Simulation summary

Formula	Space group	System	Method	Result	lab value
Sn4S5Se3	P3m1	+1.6% biaxial strain in the (0001) plane	PBE+D3(BJ)	unit-cell edge length a 3.789 Å; c-axis lattice parameter 23.31 Å; calculated density 4.997 g/cc; average nearest-neighbor distance 2.643 Å; minimum first-shell distance around Se 2.710 Å; longest Se–X distance (X = first-shell neighbor) 2.717 Å	-
IrPt3GeSi3	Pm	-	DFT-PBE	unit-cell edge length a 5.612 Å; cell length b 3.633 Å; c-axis lattice parameter 6.065 Å; calculated density 12.55 g/cc; average nearest-neighbor distance 2.433 Å; conventional unit cell angle β 90.42 deg	-
ordered SnS0.5Se0.25Te0.25	C2/m	-0.5% (100) biaxial strain	DFT (r2SCAN)	unit-cell edge length a 14.17 Å; cell length b 4.228 Å; c-axis lattice parameter 7.285 Å; calculated density 5.751 g/cc; average nearest-neighbor distance 2.911 Å; minimum first-shell distance around Te 3.084 Å	-
AlB2-type TaB2	P6/mmm	-	DFT-PBE	unit-cell edge length a 3.098 Å; c-axis lattice parameter 3.328 Å; calculated density 12.16 g/cc; average nearest-neighbor distance 2.007 Å; minimum first-shell distance around Ta 2.443 Å; longest Ta–X distance (X = first-shell neighbor) 2.443 Å	a = 3.098, c = 3.227 Å, density = 12.5 g/cm³ (given as specific gravity)
intermetallic PbSnBi2	R3m	external pressure of 6 GPa	DFT (LDA)	unit-cell edge length a 4.029 Å; calculated density 11.04 g/cc; average nearest-neighbor distance 3.036 Å; minimum first-shell distance around Bi 3.023 Å; longest Bi–X distance (X = first-shell neighbor) 3.119 Å; ΔV/V0 -9.899 %	-
ScTiO3	Pm-3m	at 4 GPa	DFT-PBEsol	unit-cell edge length a 3.776 Å; calculated density 4.345 g/cc; average nearest-neighbor distance 2.044 Å; average distance from the Sc site to its 12 nearest neighbors 2.670 Å	-
titanium iridium silicide (TiIrSi)	Pnma	-	DFT-PBEsol	unit-cell edge length a 6.209 Å; cell length b 3.845 Å; c-axis lattice parameter 7.185 Å; calculated density 10.38 g/cc; average nearest-neighbor distance 2.473 Å; minimum first-shell distance around Si 2.372 Å	-
intermetallic Ni5Au3	I4/mmm	-2% (110) biaxial strain	DFT-PBE	unit-cell edge length a 5.485 Å; c-axis lattice parameter 7.127 Å; calculated density 13.71 g/cc; average nearest-neighbor distance 2.601 Å; minimum first-shell distance around Ni 2.601 Å; longest Ni–X distance (X = first-shell neighbor) 2.743 Å	-
barium tin lead oxide (Ba2SnPbO6)	P4/mmm	external pressure of 2.5 GPa	DFT-PBEsol	unit-cell edge length a 4.186 Å; c-axis lattice parameter 8.382 Å; calculated density 7.876 g/cc; average nearest-neighbor distance 2.241 Å; minimum first-shell distance around Ba 2.929 Å; longest Ba–X distance (X = first-shell neighbor) 2.995 Å	-
ordered YGa0.5Al0.5N2	P3m1	external pressure of 3 GPa	DFT-PBE	unit-cell edge length a 3.493 Å; c-axis lattice parameter 10.95 Å; calculated density 4.745 g/cc; average nearest-neighbor distance 2.004 Å	-
YSc2AlN4	Cm	-	DFT (r2SCAN)	unit-cell edge length a 10.52 Å; cell length b 3.163 Å; c-axis lattice parameter 5.651 Å; calculated density 4.675 g/cc; average nearest-neighbor distance 2.141 Å; conventional unit cell angle β 98.41 deg	-
C15 ScAl2	Fd-3m	-1.5% [111] uniaxial strain	DFT-PBEsol	unit-cell edge length a 7.505 Å; calculated density 3.110 g/cc; average nearest-neighbor distance 2.786 Å; minimum first-shell distance around Sc 3.085 Å; longest Sc–X distance (X = first-shell neighbor) 3.261 Å; avg. transverse strain εT 0.312 %	unstrained ScAl2 (Fd-3m): a = 7.58 Å (powder XRD), density = 3.017 g/cm³ (X-ray density)
titanium tantalum niobium carbide (TiTa2NbC4)	Cmmm	-	DFT (r2SCAN)	unit-cell edge length a 6.286 Å; cell length b 8.870 Å; c-axis lattice parameter 3.139 Å; calculated density 10.45 g/cc; average nearest-neighbor distance 2.208 Å; minimum first-shell distance around Ta 2.218 Å	-
Mg2PdZn	P4/mmm	+0.5% uniaxial strain along [001]	DFT-PBEsol	unit-cell edge length a 3.204 Å; c-axis lattice parameter 6.366 Å; calculated density 5.601 g/cc; average nearest-neighbor distance 2.745 Å; minimum first-shell distance around Pd 2.720 Å; longest Pd–X distance (X = first-shell neighbor) 2.720 Å	-
intermetallic RbCo9Au5	P6_3/mmc	-	DFT-PBE	unit-cell edge length a 7.325 Å; c-axis lattice parameter 11.28 Å	-
Al2PBi	R3m	-0.75% (11-20) biaxial strain	DFT-PBE	unit-cell edge length a 4.180 Å; c-axis lattice parameter 20.62 Å; calculated density 4.662 g/cc; average nearest-neighbor distance 2.478 Å; minimum first-shell distance around P 2.378 Å; longest P–X distance (X = first-shell neighbor) 2.511 Å	-
ordered W0.25Mo0.75N	Fmm2	-	DFT-PBEsol	unit-cell edge length a 5.678 Å; cell length b 5.693 Å; c-axis lattice parameter 9.868 Å; calculated density 10.99 g/cc; average nearest-neighbor distance 2.155 Å; minimum first-shell distance around Mo 2.151 Å	-
manganese nickel zinc oxide (Mn5Ni4Zn3O16)	P-4m2	-	PBE+U	unit-cell edge length a 6.001 Å; c-axis lattice parameter 8.430 Å	-
thorium germanide (ThGe2)	I4_1/amd	-2.25% (001) biaxial strain	DFT (r2SCAN)	unit-cell edge length a 3.948 Å; c-axis lattice parameter 17.33 Å; calculated density 9.276 g/cc; average nearest-neighbor distance 2.701 Å; minimum first-shell distance around Ge 2.488 Å; longest Ge–X distance (X = first-shell neighbor) 2.818 Å	unstrained ThGe2 (orthorhombic): density = 8.64 g/cm³; unstrained ThGe2 (α (α-ThSi2 type), I41/amd): a = 4.106, c = 14.193 Å (x-ray diffraction)
ordered In0.2Ga0.8As	R3m	-0.8% [1-100] uniaxial strain	DFT-PBE	unit-cell edge length a 4.106 Å; c-axis lattice parameter 50.71 Å; calculated density 5.143 g/cc; average nearest-neighbor distance 2.501 Å; minimum first-shell distance around Ga 2.479 Å; longest Ga–X distance (X = first-shell neighbor) 2.514 Å	-
orthorhombic NiGe	Pnma	-0.8% biaxial strain in the (100) plane	DFT-PBEsol	unit-cell edge length a 5.364 Å; cell length b 3.414 Å; c-axis lattice parameter 5.688 Å; calculated density 8.374 g/cc; average nearest-neighbor distance 2.323 Å; minimum first-shell distance around Ge 2.323 Å	NiGe (Pnma): a = 5.381, b = 3.428, c = 5.811 Å (diffraction, on the paper's own axes)
indium gallium sulfide (InGaS3)	R3c	-	DFT-PBE	unit-cell edge length a 6.447 Å; c-axis lattice parameter 17.33 Å; calculated density 4.483 g/cc; average nearest-neighbor distance 2.437 Å	-
Hf2ZrTiSe8	P-3m1	-2.4% biaxial strain in the (0001) plane	r²SCAN+D3(BJ)	unit-cell edge length a 3.622 Å; c-axis lattice parameter 24.82 Å; calculated density 6.642 g/cc; average nearest-neighbor distance 2.624 Å; minimum first-shell distance around Ti 2.566 Å; longest Ti–X distance (X = first-shell neighbor) 2.566 Å	-
Ti3Ta3C4N2	P4mm	-	DFT-PBE	unit-cell edge length a 3.107 Å; c-axis lattice parameter 13.12 Å; calculated density 9.992 g/cc; average nearest-neighbor distance 2.177 Å; minimum first-shell distance around Ti 2.163 Å; longest Ti–X distance (X = first-shell neighbor) 2.197 Å	-